Calculated properties

Compound, Space group, Case, Method, Remark, Result, expt.
trigonal AlIn5Cu3, P3m1, -, PBEsol, -, volume 19.5 Å³/atom, -
covellite CuS, P63/mmc, -, PBE, -, density of states within about 0.4 eV of the Fermi level 0.303 states/eV per atom, -
BiIn2SbSe3Te3, -, two-dimensional (2D) nanosheet, HSE06@PBE, -, calculated smallest direct gap 1.130 eV, -
8H-silicon carbide, -, +1.6% (10-10) biaxial strain, GFN1-xTB (tight binding), -, electron effective mass 0.53 m_e, unstrained SiC (phase not stated): electron mass = 0.6 m_e
ZnSnO3, Cm, -, PBEsol, doubtful, lattice constant a 12.83 Å; lattice constant c 5.783 Å; mean distance to the nearest neighbour 1.989 Å; shortest distance from Sn to another atom 1.959 Å, -
rhombohedral cadmium hafnate (CdHfO3), R3c, -, PBEsol, -, lowest optical phonon at the zone centre (negative if imaginary) 81.38 cm⁻¹; mean electronic relative permittivity 4.999; long-wavelength refractive index (mean over directions) 2.236; birefringence (extraordinary less ordinary index) -0.061, -
MoWSe4, -, two-dimensional (2D) nanosheet, PBEsol, -, electron affinity 3.70 eV, -
wurtzite CdTe, P63mc, +1% biaxial strain in the (0001) plane, SevenNet-0 (machine-learned potential), -, lowest optical phonon at the zone centre (negative if imaginary) 30.75 cm⁻¹, -
monoclinic CrVSi2, P21, -, PBEsol, -, formation energy -0.45 eV/atom, -
orthorhombic TaBiSr2O6, Amm2, -2% (010) biaxial strain, PBEsol, -, longest distance from Bi to its first shell of neighbours 2.303 Å; strain normal to the (010) plane 2.005 %, -
monoclinic ScInO3, C2/m, -, HSEsol, -, calculated smallest direct gap 4.539 eV, -
rhombohedral hafnium titanate (HfTiO4), R-3m, -, CHGNet 0.3.0 (machine-learned potential), -, volume 10.2 Å³/atom, -
BeSc2P2S, P-6m2, at 3 GPa, PBE, doubtful: the gap is so narrow that the bands may be inverted, hole mass (harmonic mean over directions) 0.373 m_e, -
Zn2Pd3, Fmmm, -, PBE, doubtful: it relaxed to a cell whose proportions differ from the given one's by over 8%, volume 14.6 Å³/atom, -
monoclinic Al2GaPAs2, Cm, -2.25% biaxial (001) strain at constant perpendicular cell length, PBE, -, "hole mass (harmonic mean over directions) 0.237 m_e; energy relative to the unstrained cell 12.90 meV/atom; mean in-plane stress, positive in tension -4.176 GPa", -
monoclinic NbTaY2O8, P2, -, MACE-MPA-0+D3(BJ) (machine-learned potential), -, volume 12.5 Å³/atom, -
monoclinic CoBiLi2O4, Cm, -, PBE+U, -, volume 11.2 Å³/atom, -
rhombohedral magnesium hafnate (MgHfO3), R3c, -, PBE, -, volume 11.6 Å³/atom, -
orthorhombic ZrHfSi4, Pmma, -, PBEsol, -, density of states within about 0.4 eV of the Fermi level 0.250 states/eV per atom, -
beta-magnesium arsenide, -, -, PBE, -, formation energy -0.61 eV/atom, Mg3As2 (phase not stated): formation enthalpy = -88.8 kcal/mol (298 K)
γ-titanium aluminide, P4/mmm, -, MACE-MPA-0 (machine-learned potential), without LO-TO splitting, highest zone-center phonon 273 cm-1, -
trigonal Nb2TaZrN4, P3m1, -, LAK, -, density of states within about 0.2 eV of the Fermi level 0.250 states/eV per atom, -
β-tin selenide, Cmcm, +0.8% (010) biaxial strain, LDA, doubtful, calculated smallest direct gap 0.467 eV, "unstrained SnSe (orthorhombic layered, Pnma): smallest direct gap = 1.06 eV (single crystal, 300 K, spectroscopic ellipsometry)"
hexagonal NbMoSe4, P-6m2, -, LDA, -, density of states within about 0.2 eV of the Fermi level 0.474 states/eV per atom, -
MoWS4, -, "two-dimensional (2D) nanosheet, biaxial strain ε_∥ = +0.75%", Stillinger-Weber (force field), without LO-TO splitting, highest zone-center phonon 498 cm-1, -
orthorhombic AsSbSe3, Pnma, -, PBEsol+D3(BJ)-ATM, -, electron effective mass 0.22 m_e, -
Ga2YBN4, P3m1, -, r2SCAN+rVV10, -, volume 10.8 Å³/atom, -
SnWO5, Pmn21, "-3% biaxial strain in the (001) plane, other dimensions held", vdW-DF2, -, electron effective mass 0.50 m_e, -
monoclinic AlGaP2, Cm, -, SevenNet-0 (machine-learned potential), -, volume 20.9 Å³/atom, -
orthorhombic LiH2N, Fddd, -, PBE+D3, -, energy relative to the I-4 structure 0.20 meV/atom, -
monoclinic V2TiTaO8, Cm, -3% (001) biaxial strain, CHGNet 0.3.0 (machine-learned potential), -, volume 12.4 Å³/atom, -
α-magnesium chloride, -, -, PBE+D3(BJ), without LO-TO splitting, highest zone-center phonon 345 cm-1, -